Computed values

Experimentally, unstrained ZrSe2 (P-3m1) has a smallest direct gap of 1.61 eV. Calculations on zirconium diselenide (space group P-3m1, trigonal) (under uniaxial strain of +2% in the [1-100] direction, other dimensions fixed) with LAK yield a computed direct band gap of 1.212 eV.

Calculations on NbTaK2O6 (space group Amm2, orthorhombic) with HSE06@PBE yield a computed direct band gap of 5.943 eV.

Calculations on Al4PSb2As (space group Pmm2, orthorhombic) (at 8 GPa) with DFT-PBE yield a computed direct band gap of 0.551 eV.

With PBE+D3(BJ), we obtain for MgCaAsI (space group Pmm2, orthorhombic) (+3% (001) biaxial strain, out-of-plane dimension fixed) a computed direct band gap of 1.361 eV.

With HSE06@PBE, we obtain for Ge5SiN8 (space group I-4) (-3% biaxial strain in the (001) plane) a computed direct band gap of 3.769 eV.

Calculations on LiNbO3-type ZnGeO3 (space group R3c) (-1% biaxial strain in the (10-10) plane) with HSE06@PBE yield a computed direct band gap of 3.195 eV.

Calculations on CuMgP (space group Pnma, orthorhombic) ((100) biaxial strain, ε = +2%) with DFT-HSE06 yield a computed direct band gap of 1.387 eV.

Calculations on ScInN2 (space group P3m1, trigonal) with GW (G0W0@PBE) yield a computed direct band gap of 1.954 eV.

With DFT-PBEsol, we obtain for Pb3Si3N8 (space group R3) a computed direct band gap of 0.357 eV.

With DFT (LDA), we obtain for LiK3O2 (space group Pn-3m, cubic) (at 4 GPa) a computed direct band gap of 1.774 eV.

With DFT-r2SCAN, we obtain for SnGeSi2O8 (space group Pm, monoclinic) (+2% (001) biaxial strain, out-of-plane dimension fixed) a computed direct band gap of 2.511 eV.

Calculations on Ge4S2SeTe (space group Pm, monoclinic) with PBE0@PBE yield a computed direct band gap of 1.634 eV.

Calculations on Al2InScN4 (space group P3m1, trigonal) ((11-20) biaxial strain, ε = -1.5%) with GW (G0W0@PBE) yield a computed direct band gap of 2.682 eV.

With HSE06@PBE, we obtain for a 2D sheet of Bi3SbTe6 a computed direct band gap of 1.507 eV.

With AM05, we obtain for Ge3SiO8 (space group Cmmm, orthorhombic) a computed direct band gap of 1.625 eV.

In the lab, PbSeO3 (P21/m) shows a band gap of 3.17 eV. With r2SCAN+rVV10, we obtain for molybdomenite (lead selenite) a computed direct band gap of 3.468 eV.

With DFT-r2SCAN, we obtain for AlGaN2 (space group P3m1, trigonal) ((0001) biaxial strain, ε = +3%) a computed direct band gap of 2.746 eV.

Calculations on WTiLi2O6 (space group R3, rhombohedral) (keeping the Li2HfWO6 lattice) with PBEsol0 yield a computed direct band gap of 5.054 eV.

Calculations on sodium magnesium fluoride (space group Pnma, orthorhombic) (under uniaxial strain of +4.5% in the [100] direction, other dimensions fixed) with DFT-r2SCAN yield a computed direct band gap of 7.635 eV.

With HSE06@PBE, we obtain for HgCd7Te8 (space group Cm, monoclinic) a computed direct band gap of 1.270 eV.

Calculations on SrLi4Te2Br2 (space group P4/mmm, tetragonal) with HSE06@PBE yield a computed direct band gap of 3.162 eV.

With DFT (LDA), we obtain for GeSiO3 (space group R-3) a computed direct band gap of 3.666 eV.

Calculations on a 2D sheet of TiSTe (keeping the HfSTe lattice) with HSEsol yield a computed direct band gap of 0.543 eV.

Measurements on unstrained YNbO4 (C2/c) find an optical gap of 4.1 eV (absorbance spectrum). Calculations on YNbO4 (space group P21) (-2.4% biaxial strain in the (100) plane) with DFT-PBEsol yield a computed direct band gap of 2.565 eV.

With DFT-r2SCAN, we obtain for SnAuLu (space group F-43m, cubic) (at 3 GPa) (remark: doubtful: the gap is so narrow that the bands may be crossed or inverted) a computed direct band gap of 1.305 eV.

Calculations on PtLiO6Cl (space group P312, trigonal) (keeping the LiNiO6Cl lattice) with RPBE yield a computed direct band gap of 1.244 eV.

Calculations on SnPbSr2F8 (space group P4mm, tetragonal) (keeping the Ba2PbSnF8 lattice) with GLLB-SC yield a computed direct band gap of 5.992 eV.

In experiments on BN (hexagonal (h-BN), P63/mmc), the smallest direct gap is 6.4 eV (film, 300 K, photocurrent spectroscopy). With GW (G0W0@PBEsol), we obtain for boron nitride (space group P-6m2, hexagonal) ((0001) biaxial strain, ε = -1%) a computed direct band gap of 6.237 eV.

Measurements on InAs0.50Sb0.50 (alloy, zinc blende, F-43m) find a band gap of 0.11 eV (film, 5 K, magneto-infrared transmission). Calculations on In2SbAs (space group P-4m2) (at 4 GPa) with rSCAN (remark: doubtful: the gap is so narrow that the bands may be crossed or inverted) yield a computed direct band gap of 0.119 eV.

Calculations on Sn3ZnO4 (space group P4mm, tetragonal) with r2SCAN+rVV10 yield a computed direct band gap of 1.925 eV.

With DFT (LDA), we obtain for Ti2HfSr3O9 (space group P4/mmm, tetragonal) (at 16 GPa) a computed direct band gap of 2.061 eV.

When Zn0.6Mg0.4O (alloy, wurtzite, P63mc) is measured, the optical gap is 4.35 eV (film, 298 K, approximate, excitonic absorption edge, barrier layers, optical transmittance). With DFT-PBEsol, we obtain for Zn3Mg2O5 (space group Imm2, orthorhombic) ((001) biaxial strain, ε = -0.5%) a computed direct band gap of 1.349 eV.